compound  symmetry  system  method  remark  result  expt.
NiBN₂  P6̄m2, #187  -  DFT-r2SCAN  -  density of states at the Fermi level 0.386 states/eV per atom  -
SnZrBa₂O₆  P4/mmm, #123  -  DFT-PBEsol  -  calculated band gap 2.37 eV  BaZr0.5Sn0.5O3 (alloy, Pm-3m): band gap 4.2 eV (UV-vis diffuse reflectance at room temperature)
CuBi  P63/mmc  +2.4% uniaxial strain along [1-100]  PET-MAD-S 1.6 (machine-learned potential)  without LO-TO splitting  top optical phonon 185 cm⁻¹  -
Cu  Fm-3m  -  r2SCAN+SOC  -  volume 11.5 Å³ per atom  volume 11.50 Å³/atom (diffraction)
AlVN2H  P-6m2  +1% biaxial strain in the (0001) plane  DFT-PBEsol  -  calculated band gap 0.00 eV  -
CdBa₂B₆O₁₂  R3̄, #148  -  SevenNet-l3i5 (machine-learned potential)  -  volume 12.8 Å³ per atom  -
vanadium dioxide  Imma, #74  -  MS2  doubtful: it includes the strain energy of another functional's geometry  energy of formation -2.52 eV per atom  VO2 (P21/c): formation enthalpy -2.472 eV/atom (298 K)
molybdenum diboride  P6₃/mmc, #194  -  PET-OMAD-S (machine-learned potential)  -  bulk modulus 291 GPa  MoB2 (R-3m): bulk modulus 314 GPa (powder, synchrotron XRD in diamond anvil cell to 24.1 GPa)
B20 cobalt monosilicide  -  -  rev-vdW-DF2  -  lowest optical phonon at the zone centre (negative if imaginary) 183.0 cm⁻¹  -
PtSnS₄  P3̄m1, #164  +2% biaxial strain in the (0001) plane  PBE+D3(BJ)  -  mean electron mass 0.39 electron masses  -
NbTaK₂O₆  P4mm, #99  +1.5% uniaxial strain along [100], other dimensions held  HSE06@PBE  -  calculated smallest direct gap 4.206 eV  -
cubic lead titanate  Pm3̄m, #221  -  RPBE  -  hole mass (harmonic mean over directions) 0.464 m_e  -
AlGaSc₂O₆  Cm, #8  -  DFT (LDA)  without LO-TO splitting  top optical phonon 833 cm⁻¹  -
PdPtNi₂  Pmmm, #47  -  revPBE  -  density of states within about 0.2 eV of the Fermi level 1.442 states/eV per atom; mean Fermi velocity 2.605 10⁵ m/s; spin polarisation near the Fermi level -66.37 %; largest spin moment on one atom 0.765 μB  -
MoNbN₂  P6̄m2, #187  +2% biaxial strain in the (0001) plane  DFT-r2SCAN  -  volume 10.8 Å³ per atom  -
PtSn₃Se₈  P3̄m1, #164  -  PET-OMat-S (machine-learned potential)  doubtful: it includes the strain energy of another functional's geometry  energy of formation -0.34 eV per atom  -
Al₂LuYO₆  P3̄m1, #164  -  DFT-PBEsol  -  lowest optical phonon at the zone centre (negative if imaginary) 94.30 cm⁻¹; mean electronic relative permittivity 3.873; long-wavelength refractive index (mean over directions) 1.968; birefringence (extraordinary less ordinary index) -0.050  -
TaW2Mo2C5  P3m1  P3m1 order with 17% unlike pairs  DFT-PBE  doubtful: it includes the strain energy of another functional's geometry  energy relative to the P3m1 order with 7% unlike pairs 0.072 meV/atom  -
Ga₃AsSb₂  I4̄m2, #119  +1.5% biaxial strain in the (001) plane  MACE-MPA-0 (machine-learned potential)  -  volume 28.1 Å³ per atom  -
ScGa2Al3N6  Cm  -  PET-MAD-S 1.6 (machine-learned potential)  -  shear modulus (Hill average) 94.33 GPa; Young's modulus (Hill average) 242.0 GPa; Poisson's ratio (Hill average) 0.283; longitudinal speed of sound in a polycrystal 8.559 km/s; transverse speed of sound in a polycrystal 4.710 km/s; elastic Debye temperature 695.1 K  -
silica  P6₃22, #182  -1.2% biaxial strain in the (10-10) plane  SevenNet-0+D3(BJ) (machine-learned potential)  -  energy relative to the unstrained cell -1.379 meV/atom; mean in-plane stress, positive in tension 0.245 GPa  -
SnFe₂BaO₆  P4/mmm, #123  -  PET-OMat-S (machine-learned potential)  -  volume 12.3 Å³ per atom  -
B2 CoAl  Pm-3m  -  rSCAN  doubtful  spin polarisation near the Fermi level 60.84 %; largest spin moment on one atom 0.209 μB  -
KRbH2  P4/mmm  -  DFT-PBEsol  -  lowest optical phonon at the zone centre (negative if imaginary) 42.45 cm⁻¹; mean electronic relative permittivity 3.353; long-wavelength refractive index (mean over directions) 1.831; birefringence (extraordinary less ordinary index) -0.003  -
Sn3SSe5  P3m1  -  PW91  -  calculated band gap 0.48 eV  Sn3SSe5 (alloy, P-3m1): optical gap 1.41 eV (300 K, piezoreflectance)
BiSbTe₄  Pmn2₁, #31  -  PBE+D3(BJ)  -  density 7.418 g/cm³; mean distance to the nearest neighbour 3.049 Å; lattice constant a 4.147 Å; lattice constant b 7.370 Å; lattice constant c 12.32 Å; mean distance from the Sb site to its 6 nearest neighbours 3.047 Å  -
51R-SiC  R3m  -  r2SCAN+rVV10  -  calculated band gap 2.33 eV  SiC (hexagonal, P63mc): band gap 3.26 eV
Nb7V  P2/m  -  DFT-PBEsol  -  shortest distance from Nb to its first shell of neighbours 2.723 Å; longest distance from Nb to its first shell of neighbours 3.300 Å  -
AlInCu₂O₄  P3̄m1, #164  -  HSE03  -  calculated band gap 1.73 eV  -
SnHfO₄  Cmmm, #65  -  PET-OMAD-S (machine-learned potential)  -  lowest optical phonon at the zone centre (negative if imaginary) 46.69 cm⁻¹  -
TiBr3  -  sheet  MS2  doubtful: the run may have ended in a false, metastable or unconverged electronic or spin state  work function 5.22 eV  -
Pd₅CoFe₄  P4/mmm, #123  -  AM05  -  density of states within about 0.2 eV of the Fermi level 0.801 states/eV per atom; spin polarisation near the Fermi level -63.42 %; largest spin moment on one atom 2.871 μB  -